{"compound": "AsSeBr", "space_group": "R3m", "method": "PET-OMat-S+D3(BJ) (machine-learned potential)", "bulk modulus [GPa]": 18}
{"compound": "wolframite InTaO4", "space_group": "P2/c", "method": "DFT-PBEsol", "lowest optical phonon at the zone centre (negative if imaginary) [cm⁻¹]": 105.1, "mean electronic relative permittivity": 4.954, "long-wavelength refractive index (mean over directions)": 2.226}
{"compound": "ordered Ba₀.₈Sr₀.₂O", "space_group": "I4/m", "method": "DFT-PBEsol", "volume [Å³/atom]": 20}
{"compound": "Hf₂ZrS₆", "space_group": "Cm", "system": "uniaxially strained by +1% along [100]", "method": "DFT (r2SCAN)", "volume [Å³/atom]": 23}
{"compound": "BaMgAu₂V₂O₈", "space_group": "P3̄", "system": "with the lattice vectors of BaMgAg₂V₂O₈", "method": "hybrid DFT (HSE06)", "mean distance to the nearest neighbour [Å]": 1.893, "mean distance from the Au site to its 4 nearest neighbours [Å]": 2.340}
{"compound": "ordered Al₀.₅In₀.₅Pt", "space_group": "Cmcm", "system": "with the lattice vectors of MgPt₂In", "method": "DFT (r2SCAN)", "density of states within about 0.2 eV of the Fermi level [states/eV per atom]": 0.355}
{"compound": "PbCdSn₂Se₄", "space_group": "P2/m", "system": "uniaxially strained by -1.5% along [100]", "method": "hybrid DFT (HSE06)", "volume [Å³/atom]": 27}
{"compound": "ordered CaS₀.₅Se₀.₅", "space_group": "R3m", "system": "with the lattice vectors of Sr₂SSe", "method": "vdW-DF3-opt1", "calculated smallest direct gap [eV]": 2.595}
{"compound": "WMo7", "space_group": "Cmmm", "method": "PET-OMAD-S (machine-learned potential)", "volume [Å³/atom]": 15}
{"compound": "SbSAt", "space_group": "P2₁/m", "method": "DFT-PBEsol", "volume [Å³/atom]": 34}
{"compound": "Ba₂MgAu", "space_group": "P3m1", "method": "DFT (r2SCAN)", "resistivity from phonons at 300 K (in the basal plane) [μΩ cm]": 89.85, "resistivity from phonons at 300 K (along c) [μΩ cm]": 81.96, "electron-phonon coupling constant λ": 0.494, "electrons' mean free path at 300 K [nm]": 2.956}
{"compound": "ZnIn₃AsSe₄", "space_group": "P1", "method": "HISS", "calculated smallest direct gap [eV]": 2.087}
{"compound": "PbGe₉", "space_group": "R3m", "method": "DFT-PBEsol", "lowest optical phonon at the zone centre (negative if imaginary) [cm⁻¹]": 28.14}
{"compound": "cubic Rb2SiF6", "space_group": "Fm-3m", "method": "DFT (r2SCAN)", "volume [Å³/atom]": 16}
{"compound": "ZrSSe", "space_group": "P2₁/m", "method": "RPA@r2SCAN", "formation energy [eV/atom]": -1.7}
{"compound": "ZrTiZnGa", "space_group": "I-4m2", "method": "DFT-PBEsol", "elastic Debye temperature [K]": 355.1}
{"compound": "CoNiAu₂Sn₈", "space_group": "I4/mmm", "method": "SOGGA", "density of states within about 0.4 eV of the Fermi level [states/eV per atom]": 0.486, "highest zone-centre vibration of the computed cell [cm⁻¹]": 175.0, "energy of mixing from CoAuSn4 and NiAuSn4 in the P4/mmm structure [meV/atom]": -0.993}
{"compound": "Au₂CuAl", "space_group": "P4/mmm", "method": "DFT-PBEsol", "formation energy [eV/atom]": -0.3}
{"compound": "ScRhFeCd", "space_group": "F4̄3m", "method": "HISS", "density of states within about 0.2 eV of the Fermi level [states/eV per atom]": 0.795, "spin polarisation near the Fermi level [%]": -52.02, "largest spin moment on one atom [μB]": 3.117}
{"compound": "CsRb2KI4", "space_group": "Cmmm", "method": "PET-MAD-S 1.6 (machine-learned potential)", "shear modulus (Hill average) [GPa]": 5.88, "Young's modulus (Hill average) [GPa]": 14.77, "highest zone-centre vibration of the computed cell [cm⁻¹]": 105.4, "energy of mixing from Rb3KI4 and Cs3KI4 in the Cmmm structure [meV/atom]": -1.575, "Poisson's ratio (Hill average)": 0.256, "longitudinal speed of sound in a polycrystal [km/s]": 2.270}
{"compound": "Mn₂GeSe₄", "space_group": "Cmmm", "method": "DFT-PBEsol", "remark": "not the ground state", "transverse speed of sound in a polycrystal [km/s]": 2.328, "elastic Debye temperature [K]": 283.7}
{"compound": "Ba4SbI4Cl", "space_group": "Immm", "method": "hybrid DFT (HSE06)", "hole mass (harmonic mean over directions) [m_e]": 0.727}
{"compound": "BaO₄I₂", "space_group": "Ccce", "method": "SOGGA", "remark": "doubtful", "mean electronic relative permittivity": 4.423, "long-wavelength refractive index (mean over directions)": 2.103}
{"compound": "Li₂MgCdAs₂", "space_group": "P4̄m2", "method": "TASK", "hole mass (harmonic mean over directions) [m_e]": 0.304}
{"compound": "AlB₃P₃As", "space_group": "Pm", "method": "WC", "electron effective mass [m_e]": 0.34}
{"compound": "W₂Nb₄C₅Si", "space_group": "P3m1", "method": "r2SCAN+SOC", "calculated band gap [eV]": 0.0}
{"compound": "Ca₃Ru₂Au", "space_group": "P4/mmm", "method": "MACE-MPA-0 (machine-learned potential)", "shear modulus (Hill average) [GPa]": 13.60, "Young's modulus (Hill average) [GPa]": 36.79, "elastic constant C11 [GPa]": 44.56, "elastic constant C12 [GPa]": 42.10, "elastic constant C13 [GPa]": 33.42, "elastic constant C33 [GPa]": 72.29}
{"compound": "MgGaAlSeS2Te", "space_group": "P1", "system": "-0.8% biaxial strain in the (001) plane", "method": "DFT-PBEsol", "energy relative to the unstrained cell [meV/atom]": 0.411, "mean in-plane stress, positive in tension [GPa]": -0.335}
{"compound": "Ba₂BN₂H", "space_group": "R3̄m", "method": "hybrid DFT (HSE06)", "lattice constant a [Å]": 4.295, "lattice constant c [Å]": 24.93, "density [g/cm³]": 3.934, "mean distance to the nearest neighbour [Å]": 2.071}
{"compound": "RbLaTl₂I₆", "space_group": "R3", "method": "hybrid DFT (HSE06)", "volume [Å³/atom]": 52}
{"compound": "In₂Al₂AsBi₃", "space_group": "P3m1", "method": "PET-OMAD-S (machine-learned potential)", "elastic constant C44 [GPa]": 12.71, "Poisson's ratio (Hill average)": 0.329, "longitudinal speed of sound in a polycrystal [km/s]": 3.163, "transverse speed of sound in a polycrystal [km/s]": 1.596, "elastic Debye temperature [K]": 167.2}
{"compound": "Ca3GeO", "space_group": "Imma", "method": "DFT-PBEsol", "remark": "doubtful: the gap is so narrow that the bands may be crossed or inverted", "calculated band gap [eV]": 0.0, "measured": "optical gap 0.8 eV (from a Tauc plot for a direct gap, at room temperature, by diffuse reflectance, on a pressed powder)"}